Simulation summary

Formula, Space group, Theory, Volume [Å³ per atom], measured
CoIrGa6, Pmn21, DFT (PBEsol), 16, -
RhPb2, I4/mcm, DFT (PBEsol), 22, volume = 21.64 Å³/atom (diffraction)
ordered Ga0.5Al0.5P, "P3m1, no. 156", PBE+D3(BJ), 20, -
AlGa3O6, R3, DFT (PBE), 10, -
rock-salt ZrC, Fm-3m, WC, 13, "volume = 12.98 Å³/atom (298 K, diffraction)"
Ti5Ni3Si8, Pm, DFT (PBE), 14, -
monoclinic zirconia, -, rigid-ion Morse (force field), 12, volume = 11.88 Å³/atom (diffraction)
LiAuAsCl, "Pmmn, no. 59", SevenNet-l3i5 (machine-learned potential), 23, -
wulfenite (lead molybdate), -, PET-OMAD-S (machine-learned potential), 15, volume = 14.88 Å³/atom (diffraction)
ordered Al0.5In0.5, "P4/mmm, no. 123", DFT (PBE), 22, -
tungsten tin sulfide (WSnS4), "P-6m2, no. 187", r2SCAN+D3(BJ)-ATM, 20, -
ordered Mg0.6Hg0.4S0.4Te0.6, "Cm, no. 8", SevenNet-0 (machine-learned potential), 31, -
beta-gallium oxide, -, DFT (PBE), 11, "volume = 10.44 Å³/atom (273 K, diffraction)"
ordered Cs1.5K0.5Se3, "Cm, no. 8", DFT-LDA, 32, -
C2Si, P3m1, non-SCC DFTB (tight binding), 9, -
ordered Mg0.5Cd0.5ZrNi2In, "Amm2, no. 38", r2SCAN meta-GGA, 17, -
GaBSb2, "R3m, no. 160", PET-OMat-S (machine-learned potential), 24, -
In-Pb-Al compound InPbAl4, "P2/m, no. 10", MACE-MPA-0 (machine-learned potential), 22, -
Ti2AlSi2Ge, "C2, no. 5", DFT (PBEsol), 15, -
lead aluminate, "Ama2, no. 40", SevenNet-0+D3(BJ) (machine-learned potential), 14, volume = 14.14 Å³/atom (diffraction)
ordered Mg0.5Cd0.5Ag, "Fm-3m, no. 225", DFT-LDA, 17, volume = 18.29 Å³/atom (diffraction)
vanadium iron bismuth arsenide (V2Fe2BiAs), "P-4m2, no. 115", AM05, 15, -
ordered Al0.5In0.5Sb, "P4/mmm, no. 123", PET-OMat-S (machine-learned potential), 26, -
ordered NaTa0.5Nb0.5O3, "R3, no. 146", DFT (PBEsol), 12, -